AlInNAs (R3m) by DFT-PBE → calculated band gap 0.0 eV
silicon(IV) oxide (P1), -2% (001) biaxial strain by PET-MAD-S 1.6 (machine-learned potential) → energy relative to the unstrained cell 3.640 meV/atom, mean in-plane stress, positive in tension -1.591 GPa
CoPtFeMn (P4mm), -1.2% (100) biaxial strain by DFT-PBEsol (remark: doubtful) → lattice constant c 6.491 Å, density 12.34 g/cm³, mean distance to the nearest neighbour 2.471 Å, shortest distance from Co to its first shell of neighbours 2.394 Å, longest distance from Co to its first shell of neighbours 2.785 Å, strain normal to the (100) plane 1.256 %
Ga2Se2Te (R3m) by PBE+D3(BJ) → volume 23 Å³/atom [expt.: Ga2Se2Te (I41md): volume 28.26 Å³/atom (diffraction)]
HfZr3O8 (P2) by optB88-vdW → hole mass (harmonic mean over directions) 2.207 m_e
SiPb (I-4m2) by DFT (LDA) → volume 23 Å³/atom
RbLiMgF4 (P4/mmm), at 8 GPa by DFT (LDA) → volume 12 Å³/atom
NbTaN2 (Pc) by MACE-MPA-0 (machine-learned potential) → formation energy -1.0 eV/atom
ZrSiC2 (R3m) by DFT-r2SCAN → static dielectric constant 18
rock-salt zinc monosulfide (Fm-3m) by DFT-PBEsol (remark: without LO-TO splitting) → highest zone-center phonon 112 cm-1 [expt.: ZnS (F-43m): highest zone-centre phonon 276.9 cm⁻¹ (inelastic neutron scattering at room temperature)]
ScInN2 (P4/mmm) by DFT-PBE → shear modulus (Hill average) 111.4 GPa, Young's modulus (Hill average) 276.4 GPa, elastic constant C11 354.1 GPa, elastic constant C12 67.01 GPa, elastic constant C13 120.0 GPa
hafnium titanate (P-4m2), with the lattice vectors of HfZrO4 by DFT-PBE → mean distance to the nearest neighbour 2.013 Å, mean distance from the Ti site to its 4 nearest neighbours 1.994 Å